In experiments on unstrained BaTiO3 (tetragonal, P4mm), the smallest direct gap is 3.05 eV (single crystal, 298 K, from k^2 extrapolation, optical absorption edge). We ran PBEsol0 on rhombohedral BaTiO3 (space group R3m) (+3% biaxial strain in the (0001) plane) and found that its computed smallest direct gap is 5.141 eV.
When InNbO$_4$ (indium orthoniobate) (space group Cmmm, No. 65) ((001) in-plane biaxial strain of -1%) is calculated with HSE06@PBE, the computed smallest direct gap is 4.134 eV.
Experimentally, MgGeO3 (Pbca) has an optical gap of 5.68 eV (polycrystal, 295 K, diffuse reflectance). When clinoenstatite-type magnesium metagermanate is calculated with r2SCAN, the computed smallest direct gap is 3.152 eV.
When anhydrite II (calcium sulphate) ((100) in-plane biaxial strain of +0.5%) is calculated with HSE06@PBE, the computed smallest direct gap is 8.564 eV.
When Ti$_4$PdPt$_3$Si$_4$ (space group P-43m, No. 215) is calculated with LDA, the computed smallest direct gap is 0.868 eV.
When Sb$_6$TeSe$_5$ (space group P3m1, No. 156) is calculated with rVV10 (remark: doubtful: the gap is so narrow that the bands may be crossed or inverted), the computed smallest direct gap is 0.185 eV.
We ran HSE06@PBE on a two-dimensional (2D) nanosheet of Bi$_2$Se$_2$Te (ε$_{biax}$ = -0.75% in plane) and found that its computed smallest direct gap is 1.772 eV.
We ran HSE06@PBE on BeHgZn₂Te₄ (space group C2, no. 5) ((001) biaxial strain, ε = +2.4%) and found that its computed smallest direct gap is 1.521 eV.
When a sheet of SnGeSb4Te8 is calculated with r2SCAN, the computed smallest direct gap is 0.890 eV.
When In$_2$Al$_8$P$_5$Sb$_5$ (space group Cm, No. 8) is calculated with r2SCAN, the computed smallest direct gap is 0.747 eV.
As measured, Te3Cl2 (P21/c) has a band gap of 1.52 eV. We ran r²SCAN+D3(BJ) on Te$_3$Cl$_2$ (tritellurium dichloride) (space group P2$_1$/c, No. 14) and found that its computed smallest direct gap is 1.585 eV.
We ran LDA on Ge$_3$SiO$_8$ (space group C2, No. 5) ((010) in-plane biaxial strain of +1.6%) and found that its computed smallest direct gap is 3.470 eV.
Measurements on unstrained SrTiO3 (cubic perovskite, Pm-3m) find a smallest direct gap of 3.75 eV. When SrTiO$_3$ (strontium titanium oxide) (space group R3m, No. 160) ((11-20) in-plane biaxial strain of +2.25%) is calculated with r²SCANh (remark: doubtful: the cells may differ in a second way, such as a distortion that only some of them made, so their differences needn't come from the stated change), the computed smallest direct gap is 4.063 eV.
We ran LDA on layered lithium niobite (at 4.5 GPa) and found that its computed smallest direct gap is 1.690 eV.
We ran HSEsol on cesium hexabromopalladate(IV) (space group Fm3̄m, no. 225) (constrained to the Cs₂PdI₆ lattice) and found that its computed smallest direct gap is 1.930 eV.
Experimentally, MgGeN2 (Pna21) has a band gap of 4.28 eV (film, optical transmittance). When MgGeN$_2$ (magnesium germanium nitride) (space group P3m1, No. 156) is calculated with PBE0@PBE, the computed smallest direct gap is 2.154 eV.